We ran PBEsol on the (11-20) surface of Zr5NiSn3 (P63/mcm) (no spin) and found that its work function φ is 4.18 eV.
When LiNbO3-type SnZnO3 (11-20) (#161) is calculated with r2SCAN+rVV10, the E_vac − E_CBM (semilocal DFT) is 5.78 eV and the semilocal ionization energy is 7.80 eV.
When Bi8Pd3La4 (102) (#115) is calculated with r2SCAN+rVV10, the surface energy γ is 0.87 J m-2.
We ran r2SCANh on CdMgTe2 (#115) and found that its enthalpy of formation is -0.86 eV/atom.
When GaSc4S3 (001) (#139) is calculated with r2SCAN, the surface energy γ is 0.79 J m-2.
In the lab, La2O3 (Ia-3) shows a density of 5.898 g/cm³ (cubic). In the lab, La2O3 (P-3m1) shows a cohesive energy of 7.03 eV per atom (with the zero-point motion left in, extrapolated to 0 K, from enthalpies of formation and atomisation). We ran r2SCAN on cubic La2O3 (Ia-3) and found that its ρ_calc is 5.87 g/cm³ and its cohesive energy of the solid is 6.96 eV/atom.
When C15 Ni2Sc is calculated with r2SCAN, the ρ_calc is 6.71 g/cm³, the E_compound − E_competing phases is -65 meV atom⁻¹, the cohesive energy of the solid is 4.93 eV/atom and the electronic density of states at the Fermi level N(EF) is 0.63 per eV per atom.
We ran r2SCAN on La2Co3 (Cmce) and found that its magnetic moment is 0.00 μ_B/atom.
When AlTi2HfN (001) (#63) is calculated with r2SCAN, the surface energy γ is 2.13 J m-2.
We ran r2SCAN on TiGa4Mg8O16 (#2) and found that its K0 is 151 GPa.
We ran the study of doping limits (r2SCAN, against HSE06's band edges) on x-Ca2SiO4 (#14) and found that its upper limit of the Fermi level under n-type doping, measured down from the CBM is 0.38 eV and its p-type dopability limit above the valence band edge is 1.67 eV.
When W4Ta3 (#139) is calculated with RPBE (remark: +0.29 eV on another face), the RPBE adsorption energy of N relative to that of O is -0.592 eV.